DFT results

We ran BLYP on BaSm2CuO5 in Pnma (remark: in its own antiferromagnetic order; 4f moments left out) and found that its net magnetization is 0.0 μB per atom.

We ran r2SCAN on ilmenite MgTiO₃ (remark: the highest of several in any direction) and found that its wavenumber of the LO mode at the zone centre is 815 cm⁻¹.

When Na3Si17 in Fd-3m is calculated with vdW-DF-cx, the sound velocity, longitudinal is 7.80 km/s, the shear wave velocity is 4.46 km/s and the Debye temperature is 544 K. Experiment gives it a Debye temperature of 575 K (type-II clathrate, calorimetric, heat capacity).

When monoclinic Pb₂VO₂(SeO₃)₂Cl in P2₁ is calculated with rVV10, the mean atomic volume is 16 Å³/atom. Experiment gives it a volume of 15.75 Å³/atom (293 K, diffraction).

We ran revPBE on Ca2Ta2O7 in C2 and found that its ε∞ is 4.59.

We ran G0W0@r²SCAN on Bi2Mo3O12 in P21/c (on the r2SCAN structure) and found that its computed band gap is 4.2 eV. Measurements on Bi2Mo3O12 (P21/c) find a band gap of 2.88 eV.

We ran MS2 on SbO2 in Pna21 and found that its ΔEf is -1.4 eV per atom. Experiment gives it a formation enthalpy of -907.5 kJ/mol for Sb2O4 (cervantite, 298.15 K).

When orthorhombic Ba₄Ru₃O₁₀ in Cmce is calculated with RPBE, the unit-cell edge length a is 5.879 Å, the b-axis lattice constant is 13.421 Å and the length of lattice vector c is 13.446 Å. Experiment gives it a = 5.759, b = 13.228, c = 13.034 Å (single crystal, 20 K, synchrotron single-crystal X-ray diffraction, on the paper's own axes).

When hcp Ho in P63/mmc is calculated with SCAN, the unit-cell edge length a is 3.564 Å and the length of lattice vector c is 5.538 Å. Experimentally, it has a = 3.577, c = 5.616 Å (α, hcp).

We ran revPBE on A15 Cr₃Ir and found that its unit-cell edge length a is 4.701 Å. When it is measured, a = 4.668 Å (diffraction).

We ran PBE0 on Ta4AlC3 in P63/mmc and found that its bulk modulus K is 257 GPa. As measured, Ta4AlC3 (P63/mmc) has a bulk modulus of 260 GPa.

When yttrium aluminum garnet (Y₃Al₅O₁₂) (at the r2SCAN geometry) is calculated with G0W0@PBE, the computed band gap is 7.2 eV. Experimentally, it has an optical gap of 6.9 eV (295 K, host exciton peak).

We ran r²SCAN+D4 on spinel Na₂WO₄ and found that its mean atomic volume is 13 Å³/atom. Measurements on Na2WO4 (Fd-3m) find a volume of 13.59 Å³/atom (298 K, diffraction).

When orthorhombic CePt in Cmcm is calculated with revPBE, the spin moment of cerium is 0.59 μ_B.

When 3C-Ag is calculated with PBE0, the unit-cell edge length a is 4.135 Å. Experimentally, it has a = 4.09 Å (fcc).

When trigonal Ni₃₁Si₁₂ in P321 is calculated with r²SCAN+D4, the spin moment of nickel is 0.00 μ_B.